DFT results

PET-OMAD-S (machine-learned potential) predicts that L10 TiGa [P4/mmm] (remark: without LO-TO splitting) has a top optical phonon of 262 cm⁻¹. When unstrained BaTiO3 (P4mm) is measured, the highest zone-centre phonon is 519 cm⁻¹ (polycrystal, Raman). DFT (PBE) gives tetragonal perovskite BaTiO3 (+1.5% biaxial strain in the (001) plane) (remark: without LO-TO splitting) a top optical phonon of 541 cm⁻¹. DFT (PBE) gives a two-dimensional crystal of WPCl (+2% biaxial strain in its plane) (remark: without LO-TO splitting) a top optical phonon of 366 cm⁻¹. SevenNet-l3i5 (machine-learned potential) gives FePtNi2 [Pmmm] (remark: without LO-TO splitting) a top optical phonon of 221 cm⁻¹. DFT (PBE) predicts that cubic Li3Sb (-2.4% biaxial strain in the (111) plane) (remark: without LO-TO splitting) has a top optical phonon of 363 cm⁻¹. MACE-MPA-0 (machine-learned potential) gives rhombohedral Li2MnV3O8 [R3m] (remark: without LO-TO splitting) a top optical phonon of 628 cm⁻¹. PET-OMAD-S (machine-learned potential) gives NaLiC2 [Imm2] (+2% biaxial strain in the (010) plane) (remark: without LO-TO splitting) a top optical phonon of 1870 cm⁻¹. DFT (PBEsol) predicts that trigonal PdTe2 [P-3m1] (at 2 GPa) (remark: without LO-TO splitting) has a top optical phonon of 183 cm⁻¹. DFT (r2SCAN) gives CuAu-type InGaAs2 (+0.8% biaxial strain in the (001) plane) (remark: without LO-TO splitting) a top optical phonon of 245 cm⁻¹. Experimentally, unstrained MoSi2 (I4/mmm) has a highest zone-centre phonon of 440 cm⁻¹ (Raman scattering). PET-OMAD-S (machine-learned potential) predicts that beta-MoSi2 [P6222] (+0.8% uniaxial strain along [1-100]) (remark: without LO-TO splitting) has a top optical phonon of 404 cm⁻¹. Experiment gives WSe2 (P63/mmc) at ambient pressure a highest zone-centre phonon of 310 cm⁻¹ (resonant Raman scattering). GFN1-xTB (tight binding) predicts that 2H-WSe2 [P6_3/mmc] (at 3 GPa) (remark: without LO-TO splitting) has a top optical phonon of 318 cm⁻¹. PET-OMat-S (machine-learned potential) predicts that CsCl-type CoTi (remark: without LO-TO splitting) has a top optical phonon of 219 cm⁻¹. MACE-MPA-0 (machine-learned potential) gives tetragonal SrAg2O2 [I4_1/amd] (remark: without LO-TO splitting) a top optical phonon of 514 cm⁻¹. PET-OMat-S (machine-learned potential) gives monoclinic ZrPt2CoSi4 [Pm] (remark: without LO-TO splitting) a top optical phonon of 370 cm⁻¹. DFT (LDA) gives a sheet of InGaSSe (-1.5% biaxial strain in its plane) (remark: without LO-TO splitting) a top optical phonon of 337 cm⁻¹. MACE-MPA-0 (machine-learned potential) predicts that rhombohedral InAlO3 [R-3] (remark: without LO-TO splitting) has a top optical phonon of 652 cm⁻¹. DFT (PBEsol) predicts that tetragonal Ge2Si [I-4m2] (remark: without LO-TO splitting) has a top optical phonon of 401 cm⁻¹. DFT (PBE) predicts that cubic ScAl3N4 [Pm-3m] (at 12 GPa) (remark: without LO-TO splitting) has a top optical phonon of 737 cm⁻¹. DFT (PBEsol) gives Fe2CoNi [P4/mmm] (remark: without LO-TO splitting) a top optical phonon of 316 cm⁻¹. DFT (PBE) gives tetragonal LiBiZr2O6 [P4/mmm] (remark: without LO-TO splitting) a top optical phonon of 752 cm⁻¹. DFT (PBEsol) gives Sc3BSn [Pm-3m] (+1% uniaxial strain along [111]) (remark: without LO-TO splitting) a top optical phonon of 486 cm⁻¹. DFT (r2SCAN) gives B2 RuAl (remark: without LO-TO splitting) a top optical phonon of 325 cm⁻¹. PET-MAD-S 1.6 (machine-learned potential) predicts that Ta2Si2CGe3 [Cmm2] (remark: without LO-TO splitting) has a top optical phonon of 751 cm⁻¹. SevenNet-l3i5 (machine-learned potential) gives tetragonal LaFeO2S [P4/mmm] (remark: without LO-TO splitting) a top optical phonon of 463 cm⁻¹.